DFT results

Cs2ThI6, (111) film, about 14 Å thick (on the ordered crystal's own axes), with Cl for the outermost I / HSE12 / calculated band gap: 4.81 eV
PbS [P63/mmc] / DFT-HSE06 / calculated band gap: 0.34 eV; vs measured: PbS (Fm-3m): band gap 0.41 eV (bulk)
Mg2Pt2ZnIn [P-4m2] / DFT-PBEsol / calculated band gap: 0.00 eV
Sr2Fe2OSe2F2(100) surface [I4/mmm], 8.0 Å thick layer / DFT-HSE06 (remark: doubtful: the run may have ended in a false, metastable or unconverged electronic or spin state) / calculated band gap: 0.00 eV
Ag2Al(010) surface [P21/m], 6.0 Å thick layer / DFT-PBEsol / calculated band gap: 0.00 eV
NbO2 [P21/c] / DFT-HSE06 / calculated band gap: 1.20 eV; vs measured: NbO2 (I41/a): band gap 0.88 eV
TiNb2CN2(110) surface [I4/mmm], 4.3 Å thick layer / r2SCAN+SOC / calculated band gap: 0.00 eV
AgZn2TlS4 [I-42m] / DFT-HSE06 / calculated band gap: 1.53 eV
Sb2OS2 [Cmc21] / DFT-HSE06 / calculated band gap: 1.02 eV
MnFe2PtNi2 [P4mm], (110) surface, 3.7 Å film / DFT-r2SCAN (remark: not the ground state) / calculated band gap: 0.00 eV
antifluorite Mg2Ge [Fm-3m] / HSE06@PBE / calculated band gap: 0.53 eV; vs measured: band gap 0.54 eV (antifluorite, 298 K, indirect)
Lu2Pt [Pnma] / HSEsol / calculated band gap: 0.00 eV
CuAl2-type Ta2Ni(100) surface, 12.3 Å thick layer / DFT-PBEsol / calculated band gap: 0.00 eV; vs measured: bulk Ta2Ni (C16, I4/mcm): band gap 0 eV (a metal, no gap)
BeZnTe2(010) surface [Pna21], 4.1 Å thick layer / DFT-HSE06 / calculated band gap: 3.53 eV
SnGe4S2Se3(11-20) surface [R3m], 3.9 Å thick layer / HISS / calculated band gap: 1.83 eV
Ag3AsS4(100) surface [Pmn21], 11.6 Å thick layer / DFT-PBEsol / calculated band gap: 0.90 eV
ScPd6Sn2 [P-62m], (10-10) surface, 6.5 Å film / DFT-HSE06 / calculated band gap: 0.00 eV
Ta2MoWSi2C6 [Cm] / r2SCAN+D3(BJ)-ATM / calculated band gap: 0.00 eV
α-Ta2C / HSEsol / calculated band gap: 0.00 eV; vs measured: band gap 0 eV (a metal, no gap)
HfTiNi2(11-20) surface [R-3m], 8.3 Å thick layer / DFT-HSE06 / calculated band gap: 0.00 eV
Fe2Al(001) surface [I41/amd], 5.6 Å thick layer / DFT-HSE06 / calculated band gap: 0.00 eV
SrInP [P4/nmm] / DFT-HSE06 / calculated band gap: 0.00 eV
Pb2Sn2Se2STe [Amm2] / r2SCAN+rVV10+SOC / calculated band gap: 0.31 eV
Y5PtZn4 [P4/mmm] / HSEsol / calculated band gap: 0.00 eV
ZrNbW2N4 [P-6m2] / DFT-HSE06 / calculated band gap: 0.00 eV
Cd5Se4Te [I-4], (100) surface, 4.9 Å film / DFT-HSE06 / calculated band gap: 2.28 eV; vs measured: CdSe0.8Te0.2 (alloy, P63mc): band gap 1.56 eV (film, optical absorption)
Ni5AuCo2 [I4/mmm] / DFT-HSE06 / calculated band gap: 0.00 eV
Sr3Pb5O8 [Cm] / evGW0@PBEsol / calculated band gap: 2.37 eV
scheelite-type BaMoO4 / HISS / calculated band gap: 6.47 eV; vs measured: optical gap 4.3 eV (scheelite, powder, solid-state synthesis at 900 C, crystallite size 154 nm, UV-Vis absorption)
Mg5Ni(110) surface [P4/mmm], 6.6 Å thick layer / MVS / calculated band gap: 0.00 eV
Pb3Sn2Se2Te3(11-20) surface [R3m], 4.4 Å thick layer / HSEsol / calculated band gap: 1.69 eV
Fe2IrRh3Pt3 [Cm] / DFT-HSE06 (remark: not the ground state) / calculated band gap: 0.00 eV